Task: estimate the r2SCAN+D3(BJ) result for a neutral Mg-on-Sr antisite (next to 12 Ag, 3 Mg and 1 Sr) in Sr3MgAg8 [Cm] (36-atom cell, from the pure elements) (remark: doubtful: it includes the strain energy of another functional's geometry).
Answer: defect formation enthalpy ΔH$_{f}$ 0.56 eV

Q: What does WC give for the (11-20) surface of V4AgGaC2 [P-6m2] (4.3 Å film)?
A: The E$_{vac}$ − E$_{F}$ is 3.89 eV.

Task: estimate the r2SCAN+SOC result for a (0001) slab of Hg$_{3}$Y [#194] (t$_{film}$ = 9.7 Å).
Answer: E$_{vac}$ − E$_{F}$ 3.95 eV

Q: What does r2SCAN give for a neutral Al-on-Ga antisite defect ($\mathrm{Al_{Ga}}$) (next to 1 As and 3 P) in Al$_{4}$Ga$_{3}$P$_{6}$As [#160] (42-atom supercell, referenced to the pure elements)?
A: The defect formation enthalpy ΔH$_{f}$ is -0.42 eV.

Task: estimate the r2SCAN result for Mn substituting for Mg in MgVO3 [Cmcm] (1 in 6).
Answer: energy of substitution 2.06 eV

Task: estimate the r2SCANh result for a neutral Br vacancy defect ($\mathrm{Vac_{Br}}$) (5-fold site) in Cu$_{2}$RbBr$_{3}$ [#63] (24 atoms per supercell).
Answer: calculated energy separation between the highest filled and lowest empty states 1.083 eV, total spin magnetic moment of the cell 1 μ_B and largest local magnetic moment (spin contribution) 0.124 μ_B

Task: estimate the rVV10 result for rock-salt PuSe.
Answer: mean density of states in a window of roughly ±0.4 eV centred on E$_{F}$ 2.981 states/eV per atom, degree of spin polarisation around E$_{F}$ 92.00 %, isotropic shear modulus μ (Hill approximation) 33.88 GPa, modulus of elasticity (Hill average) 86.15 GPa, C11 168.9 GPa and C12 9.76 GPa

Q: What does rMS-RPBEl give for Ti$_{2}$CF$_{2}$ [#164]?
A: The mean density of states in a window of roughly ±0.4 eV centred on E$_{F}$ is 0.334 states/eV per atom.

Q: What does PET-OMAD-S (machine-learned potential) give for ordered Sc$_{5}$Sn$_{0.5}$Si$_{0.5}$Se$_{4}$ [#83]?
A: The bulk modulus K is 81 GPa.

Task: estimate the r2SCAN result for Ga substituting for Si in NiSiP2 [P3m1] (1 in 9).
Answer: unit-cell parameter a 3.481 angstrom, lattice constant c 6.404 angstrom, average bond length at the dopant site (4 nearest neighbors) 2.332 angstrom and volumetric strain based on volume per atom 0.652 %

Q: What does SevenNet-0 (machine-learned potential) give for a neutral Ti vacancy defect ($\mathrm{Vac_{Ti}}$) (next to 4 C and 2 N) in Ti$_{5}$CN$_{4}$ [#139] (50-atom supercell, referenced to the pure elements)?
A: The defect formation enthalpy ΔH$_{f}$ is 5.24 eV.

Q: What does LDA+SOC give for a (100) slab of IrMgGe [#129] (t$_{film}$ = 12.2 Å) (remark: doubtful: it includes the strain energy of another functional's geometry)?
A: The surface energy σ is 1.49 J m-2.

Q: What does r2SCAN give for a (010) slab of TeO$_{2}$ [#43] (t$_{film}$ = 7.9 Å)?
A: The valence band maximum below the vacuum level is 6.45 eV.

Task: estimate the HSE06 result for Ag replacing Ni ($\mathrm{Ag_{Ni}}$) (4-fold site) in Ni$_{3}$RuY$_{2}$Si$_{4}$ [#115] (1 in every 12 substituted).
Answer: energy of substitution 1.64 eV

Q: What does vdW-DF2 give for ordered BaMg$_{2}$Sn$_{1.5}$Ge$_{0.5}$ [#21]?
A: The mean density of states in a window of roughly ±0.4 eV centred on E$_{F}$ is 0.294 states/eV per atom.

Q: What does PBEsol give for Zn$_{4}$PdAg$_{3}$Ba$_{2}$ [#21]?
A: The E$_{form}$ is -0.25 eV per atom.

Measurements on NbPt3 (P21/m) find a volume of 15.35 Å³/atom (diffraction).
Q: What does r2SCAN+SOC give for NbPt3 [Pmmn]?
A: The average volume per atom is 15.6 Å³ per atom.

Q: What does HSE06 give for a (100) slab of InNb$_{8}$ [#139] (t$_{film}$ = 14.7 Å) (remark: doubtful: it includes the strain energy of another functional's geometry)?
A: The surface energy σ is 2.66 J m-2.

Q: What does PBEsol give for a (11$\bar{2}$0) slab of SmCsS$_{2}$ [#166] (t$_{film}$ = 6.2 Å)?
A: The net spin moment is 1.25 Bohr magnetons per atom.

Task: estimate the HSE06 result for MnFe2Ni3 [Amm2].
Answer: mean density of states in a window of roughly ±0.2 eV centred on E$_{F}$ 0.302 states/eV per atom, degree of spin polarisation around E$_{F}$ -23.70 % and largest local magnetic moment (spin contribution) 3.699 μ_B

In experiments on undoped TaLaN2O (phase not stated), the optical gap is 2.0 eV (powder, diffuse reflectance onset).
Task: estimate the HSE06 result for a neutral Ta vacancy defect ($\mathrm{Vac_{Ta}}$) in TaLaN$_{2}$O [#26] (40 atoms per supercell) (remark: doubtful: the run may have ended in a false, metastable or unconverged electronic or spin state).
Answer: calculated width of the largest electronic gap close to E$_{F}$ 0.444 eV, calculated energy separation between the highest filled and lowest empty states 0.444 eV, total spin magnetic moment of the cell 1 μ_B and largest local magnetic moment (spin contribution) 0.768 μ_B

Q: What does HSE06 give for V substituting for Zn in wurtzite ZnS [P63mc] (1 in 24)?
A: The calculated energy separation between the highest filled and lowest empty states is 2.028 eV, the total spin magnetic moment of the cell is 3 μ_B and the largest local magnetic moment (spin contribution) is 2.545 μ_B.

Task: estimate the PET-MAD-S 1.6 (machine-learned potential) result for a neutral Pd-on-P antisite defect ($\mathrm{Pd_{P}}$) (4-fold site) in Pd$_{2}$Pt$_{2}$Ca$_{2}$P$_{3}$ [#119] (36-atom supercell, referenced to the pure elements).
Answer: defect formation enthalpy ΔH$_{f}$ 2.70 eV

Q: What does r2SCAN give for a (10$\bar{1}$0) slab of Al$_{3}$Co$_{2}$Ti$_{3}$ [#189] (t$_{film}$ = 5.8 Å)?
A: The average nearest-neighbour interatomic distance is 2.424 angstrom, the film thickness measured between the outermost atomic centers is 4.556 angstrom and the shortest interatomic distance is 2.303 angstrom.

Q: What does r2SCAN give for ZnMgGeSi$_{2}$O$_{8}$ [#8]?
A: The average nearest-neighbor distance around Zn (CN = 6) is 2.113 angstrom and the average nearest-neighbor distance around Mg (CN = 6) is 2.083 angstrom.

Task: estimate the MS0 result for a (001) slab of WTa$_{4}$C$_{5}$ [#139] (t$_{film}$ = 11.0 Å).
Answer: mean density of states in a window of roughly ±0.2 eV centred on E$_{F}$ 0.336 states/eV per atom

Q: What does LDA give for a neutral Re-on-Mo antisite defect ($\mathrm{Re_{Mo}}$) in ReVMo$_{2}$Te$_{8}$ [#44] (24-atom supercell, referenced to the pure elements) (remark: doubtful: it includes the strain energy of another functional's geometry)?
A: The defect formation enthalpy ΔH$_{f}$ is 1.70 eV.

Task: estimate the PBEsol result for a neutral Ir vacancy defect ($\mathrm{Vac_{Ir}}$) (site 2 of 2) in PtIr$_{3}$ [#139] (32 atoms per supercell).
Answer: mean density of states in a window of roughly ±0.4 eV centred on E$_{F}$ 1.115 states/eV per atom

Q: What does r2SCAN give for Sn replacing Si ($\mathrm{Sn_{Si}}$) in Al$_{2}$Sr$_{3}$Si$_{2}$ [#71] (doped with 5.56% tin)?
A: The unit-cell parameter a is 4.220 angstrom, the unit-cell edge length b is 4.863 angstrom, the lattice constant c is 19.22 angstrom, the average bond length at the dopant site (2 nearest neighbors) is 2.690 angstrom and the volumetric strain based on volume per atom is 0.763 %.

Q: What does PBEsol give for Ni$_{6}$Rh$_{3}$VTa$_{2}$ [#12]?
A: The net spin moment is 0.02 Bohr magnetons per atom.

Q: What does PBEsol give for a neutral Ta-on-Mo antisite defect ($\mathrm{Ta_{Mo}}$) in a sheet of MoTaSe$_{4}$ (36-atom supercell, referenced to the pure elements)?
A: The defect formation enthalpy ΔH$_{f}$ is -0.59 eV.

Q: What does LDA give for Hg replacing Ga ($\mathrm{Hg_{Ga}}$) in Al$_{5}$GaSb$_{6}$ [#146] (1 in every 4 substituted) (remark: doubtful)?
A: The energy of substitution is 0.88 eV.